Calculated properties

formula, space group, case, functional, average volume per atom [Å^3/atom], experiment
half-Heusler LiInGe, -, -, MACE-MPA-0 (machine-learned potential), 22, -
Pd2Al, I4/mcm, -, HSE06, 15, -
alpha-cesium lead trichloride, -, -, PBEsol, 36, volume = 35.22 Å³/atom (diffraction)
YSc4GaN6, P3m1, -, HSE06, 11, -
ZnN6, C2, -3% biaxial strain in the (001) plane, HSE06, 14, -
Ag5SbO4Se, P4/nmm, -, mBEEF, 18, -
Cd4SSe2Te, Pmm2, at 2 GPa, r2SCAN, 28, -
Ba4Mg3Zn, P4/mmm, -, AM05, 38, -
CoPt2, I4/mmm, +1% biaxial strain in the (001) plane, MACE-MPA-0 (machine-learned potential), 14, -
NaCl-type mercuric selenide, -, at 6 GPa, r2SCAN, 22, HgSe (F-43m) at ambient pressure: volume = 28.15 Å³/atom (diffraction)
In5AsSb4, R3m, +3% biaxial strain in the (0001) plane, optB88-vdW, 37, -
COS, R3m, -, MACE-MPA-0+D3(BJ) (machine-learned potential), 23, -
arsenic(III) selenide, P-3m1, -, rev-vdW-DF2, 24, As2Se3 (P21/c): volume = 25.62 Å³/atom (diffraction)
strontium titanium oxide, R3c, -, PBEsol, 12, SrTiO3 (Pm-3m): volume = 11.91 Å³/atom (diffraction)
Ga3AlN3Sb, Pm, -, r2SCAN, 16, -
C4H5BrN2O, P-1, at 1 GPa, HSE06+D3(BJ), 10, "C4H5BrN2O (P-1) at ambient pressure: volume = 11.53 Å³/atom (293 K, diffraction)"
MgPbSnTe3, P3m1, -, rSCAN, 31, -
LuInTe3, Cmc21, -, MACE-MPA-0+D3(BJ) (machine-learned potential), 34, -
MgCdS2, P4/mmm, at 12 GPa, r²SCAN0, 17, -
cyclohexaselenium (selenium), -, at 3 GPa, r²SCAN+D3(BJ), 24, Se (R-3) at ambient pressure: volume = 27.51 Å³/atom (diffraction)
NbMoAs4, P2/m, -, r2SCAN, 18, -
Ga3AlN4, P3m1, -1.6% uniaxial strain along [0001], PBEsol, 11, -
AuPbSb, F-43m, -, r2SCAN, 27, -
Nb8Re, I4/mmm, at 12 GPa, r²SCAN+rVV10, 16, -